Computed values

## Heusler ScCu2In (Fm-3m, No. 225)
r2SCAN+D3(BJ)-ATM+SOC results
mean atomic volume: 15.9 Å^3/atom
measured: volume = 16.09 Å³/atom (diffraction)